Calculated properties

Pm$_{6}$CuS$_{5}$ in C2/m; r2SCAN meta-GGA; formation energy from the elements -2.0 eV/atom
Pd2Cu5Al in Pbam; r2SCAN meta-GGA; mean atomic volume 13 Å³ per atom
La$_{3}$Mg$_{3}$Ru$_{2}$ in C2/m; r2SCAN meta-GGA; net magnetization 0.0 Bohr magnetons per atom
Cd$_{2}$SbI in I$\bar{4}$2d; the study of doping limits (r2SCAN+rVV10, against HSE06's band edges); CBM energy minus n-type Fermi-level pinning energy 0.14 eV; lowest Fermi level attainable by p-type doping, referenced to the VBM 0.40 eV; minimum of the electron and hole doping limits 0.14 eV
A15 Zr3Au in Pm-3n, (111) surface; r2SCAN meta-GGA; surface energy per unit area 1.9 J/m^2
wolframite nickel(II) tungstate, pH: 7; a Pourbaix diagram (r2SCAN+U, with tabulated energies of ions and oxides); aqueous decomposition free energy ΔG$_{pbx}$ at 1.23 V and pH 7 0.03 eV/atom; atomic fraction lost to dissolution or gas evolution at pH 7 and 1.23 V (excluding O and H) 100 %; PBR based on oxygen-containing solid products (pH 7, 1.23 V) 0.0
Zn8Se7S in F-43m; r2SCAN meta-GGA; crystallographic density D$_{x}$ 5.15 g cm⁻³; decomposition energy ΔE$_{d}$ (compound minus competing phases) 5 meV atom⁻¹; cohesion energy 2.89 eV/atom
Ag2HgSiTe2Se2 in C2, interstitial H; r2SCAN+rVV10, against HSE06's band edges; deepest defect level measured from the nearest band edge 0.42 eV; defect donor level below the conduction band edge 0.42 eV; acceptor energy level E$_{A}$ measured from the top of the valence band 0.59 eV; H⁺ interstitial formation energy at the valence band edge 0.83 eV
Ca2Ga2O5 in Ima2; HSE06 hybrid DFT; computed direct band gap 4.03 eV; computed E$_{g}$ (with SOC) 4.03 eV; crystallographic density D$_{x}$ 4.57 g cm⁻³; decomposition energy ΔE$_{d}$ (compound minus competing phases) 24 meV atom⁻¹
ordered Ga$_{0.5}$Al$_{0.5}$As$_{0.5}$P$_{0.5}$ in R3m; G0W0@r2SCAN (with r2SCAN's spin-orbit coupling added); computed lowest direct G₀W₀ quasiparticle gap including SOC 2.28 eV; computed G₀W₀+SOC gap difference E$_{g}$(direct) − E$_{g}$(fundamental) 0.00 eV
LaZrPt(001) slab in P4/nmm; RPBE; DFT-RPBE adsorption energy E$_{ads}$ of H -0.33 eV
tetragonal calcium titanium oxide; r2SCAN+rVV10; formation energy from the elements -3.5 eV/atom; vs expt.: CaTiO3 (Pnma): formation enthalpy -397.4 kcal/mol
Bi$_{12}$Ta$_{3}$MoO$_{28}$ in P1; r2SCAN meta-GGA; computed E$_{gap}$ 0.9 eV
HfSeI(100) slab in P4$_{2}$/mmc; r2SCAN meta-GGA; work function φ 5.3 eV
Nd$_{2}$Ru$_{3}$Pd in R$\bar{3}$m; r2SCAN meta-GGA; modulus of rigidity (G) 43 GPa; elastic modulus 119 GPa
Ag$_{2}$BeGeS$_{4}$ in I$\bar{4}$; r2SCANh; computed E$_{gap}$ 2.7 eV